Simulation summary

1. spinel Ti$_2$MnO$_4$: PET-OMat-S (machine-learned potential) volume 12 Å³ per atom
2. cubic LAO, +3% uniaxial strain along [110]: GW (G0W0 from PBE) theoretical smallest direct gap 4.562 eV [experiment: unstrained LaAlO3 (R-3c): band gap 5.6 eV (single crystal, optical measurement)]
3. InSb in Immm: GGA-PBE volume 28 Å³ per atom [experiment: InSb (F-43m): volume 33.85 Å³/atom (diffraction)]
4. GeSi3 in Fmm2, -1.5% uniaxial strain along [001]: GGA-PBEsol longest distance from Ge to its first shell of neighbours 2.429 Å, mean transverse strain 0.480 %
5. Ga$_2$Co$_{13}$Mn$_8$C$_6$ in No. 225: GGA-PBE volume 10 Å³ per atom
6. AgNa$_2$InO$_2$ in No. 107: PBE+D3 (remark: without LO-TO splitting) top optical phonon 504 cm⁻¹
7. Mn$_3$NiN (manganese nickel nitride) in No. 115, -1.2% biaxial strain in the (001) plane: SevenNet-l3i5 (machine-learned potential) (remark: doubtful) volume 11 Å³ per atom [experiment: unstrained Mn3NiN (Pm-3m): volume 11.74 Å³/atom (diffraction)]
8. PbBaOS in No. 160, -2% uniaxial strain along [0001]: GGA-PBE mean transverse strain 0.561 %
9. MgGaAlSe4 in I-4, at 4 GPa: GGA-PBEsol (remark: without LO-TO splitting) top optical phonon 395 cm⁻¹
10. Cu$_2$Ni$_2$Ir in No. 166: GGA-PBEsol theoretical band gap 0.0 eV
11. FeMoCa$_2$Si$_2$ in No. 115, at 3 GPa: GGA-PBEsol lattice constant a 3.886 Å, lattice constant c 7.424 Å, density 4.268 g/cm³, mean distance to the nearest neighbour 2.625 Å, shortest distance from Ca to its first shell of neighbours 2.928 Å, longest distance from Ca to its first shell of neighbours 3.200 Å
12. AlB$_7$N$_8$ in No. 44, at 1.5 GPa: PBE+D3(BJ) longest distance from B to its first shell of neighbours 1.511 Å, change in volume -4.093 %
13. TiIn$_2$MnO$_6$ in No. 187, -2% uniaxial strain along [11-20]: revPBE net moment 0.4 μB per atom
14. GaIn$_3$Te$_2$Se$_2$ in No. 156, +2.4% biaxial strain in the (0001) plane: PET-OMAD-S+D3(BJ) (machine-learned potential) energy relative to the unstrained cell 7.362 meV/atom, mean in-plane stress, positive in tension 1.614 GPa
15. SbPO$_5$ in No. 15, +3.6% shear strain between [010] and [100]: HSE06@PBE theoretical smallest direct gap 4.921 eV
16. RuCo in No. 166: GGA-PBEsol (remark: not the ground state; doubtful) spin polarisation near the Fermi level 2.45 %, largest spin moment on one atom 0.628 μB
17. ordered PbS$_{0.75}$Se$_{0.25}$ in No. 166: PW91 volume 28 Å³ per atom
18. InBN$_2$ in No. 156: PET-OMAD-S (machine-learned potential) (remark: without LO-TO splitting) top optical phonon 1132 cm⁻¹
19. Na3PS4 in I-43m, +4.5% uniaxial strain along [111]: optB88-vdW volume 21 Å³ per atom [experiment: unstrained Na3PS4 (P-421c): volume 21.44 Å³/atom (300 K, diffraction)]
20. BN (boron nitride) in No. 187: GLLB-SC theoretical smallest direct gap 7.545 eV [experiment: BN (hexagonal (layered), P63/mmc): smallest direct gap 6.42 eV (film, 300 K, photocurrent excitation spectroscopy)]
21. T′-PdLa$_2$O$_4$: GGA-PBEsol energy of formation -2.4 eV per atom
22. MnPtFe$_6$ in No. 123: GGA-PBEsol density 10.43 g/cm³, mean distance to the nearest neighbour 2.449 Å, lattice constant a 4.032 Å, lattice constant c 5.727 Å, mean distance from the Mn site to its 8 nearest neighbours 2.423 Å
23. Mg$_6$S$_5$Se in No. 156, -1% biaxial strain in the (10-10) plane: LDA mean electron mass 0.23 electron masses
24. Bi$_2$Na$_2$Te$_3$Se in No. 44: MACE-MPA-0 (machine-learned potential) volume 32 Å³ per atom